We ran r2SCAN on ordered In₀.₅Al₀.₅Sb [P4̄m2] and found that its a is 4.499 Å, its cell length c is 6.368 Å, its density is 4.965 g/cm^3, its average nearest-neighbor distance is 2.726 Å, its minimum distance from In to its nearest neighbors is 2.819 Å and its distance from indium to the furthest atom in its first coordination sphere is 2.819 Å.
When grattarolaite (Fe₃PO₇) [R3m] (ε_biax = -2.4% in the (0001) plane) is calculated with PBE (remark: not the ground state), the a is 7.989 Å, the cell length c is 7.174 Å, the density is 3.901 g/cm^3, the average nearest-neighbor distance is 1.759 Å, the minimum distance from P to its nearest neighbors is 1.547 Å and the distance from phosphorus to the furthest atom in its first coordination sphere is 1.588 Å. In experiments on unstrained Fe3PO7 (R3m), the density is 4.06 g/cm³ (single crystal, 298 K, X-ray diffraction). In experiments on unstrained Fe3PO7 (rhombohedral, non-centrosymmetric, R3m), a = 7.998, c = 6.854 Å (single crystal, hexagonal setting, single-crystal X-ray diffraction).